First-principles data

Calculations on BaAg2SnS4 (space group I222, orthorhombic) (under uniaxial strain of -2.4% in the [010] direction) with r²SCAN yield a theoretical band gap of 0.79 eV. When unstrained BaAg2SnS4 (I222) is measured, the band gap is 1.77 eV (powder, UV-Vis-NIR diffuse reflectance).
With HSE, we obtain for ZrWNb2N4 (space group P3m1) a heat of formation of -1.03 eV per atom.